Computed values

Task: estimate the SCAN result for famatinite AlGa₃As₄ (+2% uniaxial strain parallel to [100]).
Answer: hole effective mass (harmonic mean over directions) 0.132 m0

Task: estimate the SevenNet-l3i5 (machine-learned potential) result for MgCuAl4O8 in F-43m.
Answer: average volume per atom 9.8 A^3/atom

As measured, PbSnO3 (Fd-3m) at ambient pressure has a band gap of 2.8 eV (powder, UV-vis diffuse reflectance).
Task: estimate the HSE06@PBE result for PbSnO₃ (lead metastannate) in Pm3̄m, no. 221 (at 5 GPa).
Answer: theoretical bandgap 3.69 eV

Task: estimate the GGA-PBE result for intermetallic CoNiSn₂ in P4/mmm, no. 123.
Answer: mean density of states in a window of roughly ±0.2 eV centred on E_F 0.741 states/eV per atom, average Fermi velocity 3.507 10⁵ m/s, spin polarization around the Fermi energy -40.67 %, largest local spin magnetic moment μ_spin 0.520 μ_B, direction-averaged Drude plasma frequency 4.761 eV and bare in-plane plasma frequency ω_p,ab 4.814 eV

Task: estimate the PW91 result for MoSiC₂ in R3m, no. 160.
Answer: ΔH_f 0.24 eV atom⁻¹

Task: estimate the r2SCAN+D3(BJ) result for anatase (titanium(IV) oxide) ((001) biaxial strain, ε = +2%).
Answer: total energy per atom referenced to zero strain 8.757 meV atom⁻¹ and average in-plane normal stress (+ tensile, − compressive) 6.268 GPa

Q: What does PBE+D3(BJ) give for Al₂SeS in R3m, no. 160?
A: The hole effective mass (harmonic mean over directions) is 0.514 m0, the polycrystalline shear modulus in the Voigt-Reuss-Hill approximation is 20.01 GPa, the VRH Young's modulus is 49.76 GPa, the elastic stiffness constant C11 is 103.1 GPa and the elastic stiffness constant C12 is 26.89 GPa.

Q: What does HSE06@PBE give for Ga₂SeS in P6̄m2, no. 187 (-0.8% uniaxial strain parallel to [112̄0])?
A: The theoretical minimum direct energy gap is 1.845 eV.